Ge2SiO6 in P42/mnm, tetragonal by DD-r²SCANH with spin-orbit coupling => excess of the least direct gap over the band gap by DD-r2SCANH 0.00 eV
Fe4ZrP2 in P42/mnm, tetragonal by r2SCAN meta-GGA => net magnetic moment 1.34 μB/atom
Al2SrTe4 in I422, tetragonal by derived from a search for surface states (r²SCAN+rVV10) => share of the crystal's semilocal gap that the face keeps 100 %
Ta2Sr7O12 in P2/c, monoclinic, (100) facet by r2SCAN meta-GGA (remark: on (100), C next to Sr, H to O and Sr) => barrier to splitting gaseous CH4 in r2SCAN 0.70 eV, barrier to splitting adsorbed CH4 in r2SCAN 0.94 eV, transition-state energy for splitting CH4 in r2SCAN 0.70 eV
tantalum monoxide in Pm-3m, cubic, (100) facet by DFT (PBEsol) => surface energy 1.86 J/m2
HfZrC2 in R-3m, (10-14) surface, sites: 1 by RPA, on RPBE's structures => adsorption energy of H in the RPA -0.50 eV, adsorption energy of Cl in the RPA -0.76 eV, adsorption energy of H less that of Cl in the RPA 0.26 eV
MgZn2Be2Te5 in C2 by HSE06 hybrid DFT => computed least direct gap 3.25 eV
InTeI in Pmn21, orthorhombic by r²SCAN+rVV10 => bulk modulus 17 GPa
Sr2SnGe3P6O24 in Cm, monoclinic by r²SCANh => volume 12.2 Å³/atom
Fe2O13N4 in C2, monoclinic, (20-1) facet by r²SCAN+U+rVV10 => ionization energy 8.11 eV
NiBF5 in C2/c, monoclinic, ion: F, by: vacancy, directions: 3 by r²SCAN+U (on a learned potential's structures, which DFT didn't relax again where its forces were small, with any size correction from that potential's own relaxations) => migration barrier for F by vacancies in all three directions 0.63 eV
La3Ni in Cmcm by r2SCAN meta-GGA => formation energy -0.14 eV/atom; vs experimental value: La3Ni (Pnma): formation enthalpy = -52.1 kJ/mol
ScSbS3 in Pnma, orthorhombic by r2SCAN meta-GGA => formation energy -1.25 eV/atom
cadmium indium selenide in P4122, tetragonal by HSE06 hybrid DFT => computed least direct gap 0.45 eV, computed band gap with spin-orbit coupling 0.37 eV; vs experimental value: CdIn2Se4 (P-42m): smallest direct gap = 1.72 eV (photocurrent spectral response in a photoelectrochemical cell), band gap = 1.55 eV (photocurrent spectral response in a photoelectrochemical cell)
Rb3Cu3W2S7 in P21 by HSE06 hybrid DFT => computed least direct gap 0.36 eV, computed band gap with spin-orbit coupling 0.35 eV
AlYS3 in Pnma, orthorhombic, substitutional Mg on the Al site by r²SCAN, against HSE06's band edges => defect's donor level, below the conduction-band bottom 3.03 eV, defect's acceptor level, above the valence-band top 0.15 eV, defect's deepest level, from the nearer band edge 0.15 eV
gallium selenide in C2/m, monoclinic by r²SCAN+rVV10 => bulk modulus 29 GPa; vs experimental value: GaSe (P-6m2): bulk modulus = 35.5 GPa (synchrotron X-ray diffraction in a diamond anvil cell)
BiTi2 in I4/mmm, tetragonal, treated as non-magnetic by r²SCAN+rVV10 => bulk modulus 93 GPa
WLa2O6 in I41/acd, tetragonal by HSE06 hybrid DFT => formation energy -3.08 eV/atom; vs experimental value: WLa2O6 (phase not stated): formation enthalpy = -2807 kJ/mol
Zr26Ba3Na6N39 in P1, triclinic by r2SCAN meta-GGA => volume 14.5 Å³/atom
MoCaBa2O6 in I4/m, tetragonal by r2SCAN meta-GGA => net magnetic moment 0.00 μB/atom
WV in Fd-3m, cubic, (111) facet by r2SCAN meta-GGA => work function 3.91 eV
BiK3O in Cm, monoclinic by r²SCAN+rVV10 => shear modulus 8 GPa, Young's modulus 22 GPa
YVO4 in I41/amd by r2SCAN meta-GGA => shear modulus 53 GPa, Young's modulus 141 GPa; vs experimental value: Young's modulus = 133 GPa
KZr3O2N2 in P63mc by r2SCAN meta-GGA => shear modulus 96 GPa, Young's modulus 242 GPa
Be4MgSe2S3 in Imm2, orthorhombic by r²SCAN+rVV10 => shear modulus 48 GPa, Young's modulus 121 GPa
Pd3AuZn3In in R3m by r2SCAN meta-GGA => net magnetic moment 0.00 μB/atom
CoSc6Te2 in P-62m, hexagonal by r²SCAN+rVV10 (remark: the magnetic order is undecided) => net magnetic moment 0.18 μB/atom
Cr(HF2)3 in R-3 by r²SCAN+U+rVV10 => formation energy -2.17 eV/atom
Ag3Sb in Pmmn, orthorhombic by r2SCAN meta-GGA => shear modulus 19 GPa, Young's modulus 53 GPa
AgBiS2 in Fd-3m by r²SCAN+rVV10 => volume 21.9 Å³/atom; vs experimental value: AgBiS2 (P-3m1): volume = 22.79 Å³/atom (diffraction)
InHfB in C2/m, monoclinic by r2SCAN meta-GGA => density 10.39 g/cm³, cohesive energy 5.57 eV/atom, states at Fermi level 0.45 per eV per atom